First-principles data

compound & space group & measured & theory & calculated E$_{gap}$ [eV] \\
\hline
LaZnInTe3 & P21/m & - & r2SCAN+rVV10 & 0.75 \\
K3LiMo2O8 & P-3m1 & - & HSE06 & 5.95 \\
monoclinic La$_{6}$PSe$_{5}$ & C2/m & - & r2SCAN+rVV10 & 0.00 \\
C12H12CoO6 & P21/c & - & HSE06 & 2.88 \\
tetragonal AgInSiS$_{4}$ & I-4 & - & HSE06 & 2.91 \\
rhombohedral KSr$_{3}$Cu$_{4}$Cl$_{12}$ & R32 & - & r2SCAN+U+rVV10 & 0.00 \\
triclinic Ti$_{7}$O$_{13}$ & P-1 & - & HSE06 & 1.19 \\
MgGa2Ge2 & P-3m1 & - & HSE06 & 0.00 \\
monoclinic Sr$_{6}$Bi$_{2}$SbN & P2$_{1}$/c & - & HSE06 & 0.91 \\
orthorhombic TlPO$_{2}$F$_{2}$ (thallium(I) difluorophosphate) & Cmcm & - & HSE06 & 5.26 \\
monoclinic Bi$_{2}$Pd$_{3}$O$_{8}$ & C2/m & - & HSE06 & 1.19 \\
RhIr3Ga4 & P4/mmm & - & r2SCAN & 0.00 \\
rhombohedral Tl$_{3}$Bi$_{3}$TiS$_{8}$ & R-3m & - & r2SCAN+rVV10 & 0.95 \\
trigonal Li$_{2}$ThAs$_{2}$ & P-3m1 & - & HSE06 & 1.48 \\
triclinic K$_{2}$InVBr$_{6}$ & P-1 & - & r2SCAN+U+rVV10 & 0.30 \\
triclinic Li$_{4}$Sn$_{3}$V$_{5}$O$_{16}$ & P1 & - & r2SCAN+U & 0.89 \\
SrPd3Sn2 & P6/mmm & - & HSE06 & 0.00 \\
Pd20Sb7 & R-3 & - & r2SCAN & 0.00 \\
ZnSbAsO6 & P-31c & - & HSE06 & 3.83 \\
elpasolite Cs2NaLaBr6 & Fm-3m & - & HSE06 & 5.51 \\
Tl2Pb2O3 & C2/c & - & HSE06 & 1.97 \\
orthorhombic CuZr$_{6}$N$_{4}$ & Cmcm & - & HSE06 & 0.00 \\
orthorhombic SrAg$_{2}$GeS$_{4}$ & I222 & SrAg2GeS4 (tetragonal Ag2BaGeS4 type, I-42m): band gap 1.73 eV (powder, diffuse reflectance) & HSE06 & 1.41 \\
Sr8RhAu2In & P2/m & - & r2SCAN & 0.00 \\